Calculated properties

r²SCAN run on Sr2RuO2S2 in Imm2, +2% isotropic strain within the (001) plane (remark: doubtful: the average over energy may be far from the value at the Fermi level itself, and can even change the other way) finished: DOS within ~0.2 eV of E_F = 0.532 states/eV per atom
GGA-PBE run on MoP in P-6m2, -1% biaxial strain in the (0001) plane finished: DOS within ~0.2 eV of E_F = 0.393 states/eV per atom, average Fermi velocity = 6.151 10⁵ m/s, strain energy per atom = 3.566 meV/atom, average in-plane normal stress (+ tensile, − compressive) = -3.767 GPa
revTPSS run on Sc3GaO6 in R3, biaxially strained by +3% in the (11-20) plane, cell otherwise fixed finished: computed bandgap energy = 4.16 eV
GGA-PBEsol run on wurtzite indium(III) antimonide in P63mc finished: energy relative to zinc blende = 9.68 meV/atom
MACE-MPA-0 (machine-learned potential) run on Sr2ZrSnO6 in I4/m finished: atomic volume = 14.0 Å³/atom
GFN1-xTB (tight binding) run on Nb2W2S7Se in Pm, -3.6% uniaxial deformation along [100], cell otherwise fixed (remark: doubtful: this method may have relaxed the cell to another structure than the given one) finished: DOS within ~0.4 eV of E_F = 0.517 states/eV per atom, strain energy per atom = 10.17 meV/atom, tension-positive uniaxial stress = -5.874 GPa
PBE0 run on ordered Cd0.5Zn0.5Se in P-4m2 finished: computed bandgap energy = 2.31 eV [experiment: Cd0.5Zn0.5Se (alloy, F-43m): band gap = 2.1 eV (experimental value quoted from Adachi's 2009 compilation)]
HSEsol run on ZrSe2, sheet finished: computed bandgap energy = 1.01 eV
GGA-PBEsol run on FeCo2 in I4/mmm finished: ρ_calc = 9.018 g cm⁻³, nearest-neighbor distance averaged over all atoms = 2.420 angstrom, lattice parameter a = 2.453 angstrom, unit-cell parameter c = 10.63 angstrom, average distance from the Co site to its 12 nearest neighbors = 2.458 angstrom
DFT-LDA run on ordered Ga0.5Al0.5Sb in P3m1 finished: lowest optical phonon frequency at Γ (imaginary shown as negative) = 42.37 1/cm
GGA-PBE run on GeScGaSe4 in I-4m2, keeping the GeScSbSe4 lattice finished: DOS within ~0.2 eV of E_F = 0.362 states/eV per atom
r²SCAN run on KNaH4N2 in Pm, P = 1.5 GPa finished: distance from nitrogen to the furthest atom in its first coordination sphere = 1.024 angstrom, relative volume change = -9.268 %
GGA-PBE run on WS3 (tungsten trisulphide) in P4/ncc (remark: doubtful) finished: unit-cell parameter c = 12.88 angstrom
GGA-PBE run on In4V2O7 in P-3m1 (remark: without LO-TO splitting) finished: highest-frequency Γ mode without LO–TO splitting = 851 1/cm
DFT-LDA run on SnS2 (tin(IV) sulfide) in P63/mmc (remark: doubtful) finished: DOS within ~0.2 eV of E_F = 0.207 states/eV per atom
GGA-PBEsol run on rock-salt CsF in Fm-3m finished: m_e* = 0.40 m₀
WC run on cubic lead zirconium oxide in Pm-3m finished: m_e* = 0.26 m₀
PET-OMat-S (machine-learned potential) run on Sc3InN4 in P4/mmm finished: atomic volume = 11.9 Å³/atom
GGA-PBE run on rutile MgF2 in P42/mnm, +3% biaxial strain in the (001) plane finished: lowest optical phonon frequency at Γ (imaginary shown as negative) = 105.8 1/cm, direction-averaged optical dielectric constant = 1.959 [experiment: unstrained MgF2 (rutile, P42/mnm): electronic permittivity = 1.9]
GGA-PBEsol run on Ti2SiPb in P-6m2, -1% isotropic strain within the (0001) plane finished: lattice parameter a = 3.436 angstrom, unit-cell parameter c = 7.436 angstrom, ρ_calc = 7.227 g cm⁻³, nearest-neighbor distance averaged over all atoms = 2.613 angstrom, shortest Ti nearest-neighbour distance = 2.495 angstrom, distance from titanium to the furthest atom in its first coordination sphere = 2.495 angstrom
AM05 run on Ti2Pt2SiGe in P-4m2 finished: lowest optical phonon frequency at Γ (imaginary shown as negative) = 113.2 1/cm
RPBE run on Cs2LiBiBr6 in Fm-3m finished: computed bandgap energy = 3.00 eV
GGA-PBEsol run on Sr2ZrTiO6 in P4/mmm finished: atomic volume = 13.0 Å³/atom
HSE06@PBE run on PtS (platinum monosulfide) in P42/mmc, +1% isotropic strain within the (001) plane finished: computed bandgap energy = 1.63 eV [experiment: unstrained PtS (P42/mmc): optical gap = 0.8 eV (300 K, direct)]
HSE run on B3 aluminum antimonide, under uniaxial strain of -0.5% in the [111] direction finished: computed minimum direct band gap = 2.332 eV [experiment: unstrained AlSb (F-43m): smallest direct gap = 2.22 eV (300 K)]
GGA-PBEsol run on ReSTe in F-43m finished: lattice parameter a = 10.03 angstrom, ρ_calc = 9.116 g cm⁻³, nearest-neighbor distance averaged over all atoms = 2.483 angstrom [experiment: a = 10.057 Å (diffraction)]
GGA-PBE run on Sm3Fe2Co9C4 in P6/mmm finished: lattice parameter a = 5.113 angstrom, unit-cell parameter c = 9.433 angstrom
GW (G0W0@PBE) run on ordered Zr0.5Ti0.5S2 in P-3m1, biaxially strained by +3% in the (0001) plane, cell otherwise fixed finished: computed minimum direct band gap = 1.256 eV
DFT-LDA run on GeBi4Te7 in P-3m1 (remark: doubtful: it includes the strain energy of another functional's geometry) finished: formation enthalpy = -0.17 eV atom⁻¹ [experiment: formation enthalpy = -191 kJ/mol (quantitative DTA)]
r²SCAN run on HfMo2TiO8 in P2/m, under uniaxial strain of +0.5% in the [001] direction finished: lattice parameter a = 4.664 angstrom, b = 3.142 angstrom, unit-cell parameter c = 9.402 angstrom, ρ_calc = 6.583 g cm⁻³, nearest-neighbor distance averaged over all atoms = 2.002 angstrom, shortest O nearest-neighbour distance = 1.975 angstrom
DFT-LDA run on TiSSe in R3m finished: atomic volume = 19.4 Å³/atom
r²SCAN+D3(BJ) run on Mo3TiS8 in P-6m2 finished: atomic volume = 18.1 Å³/atom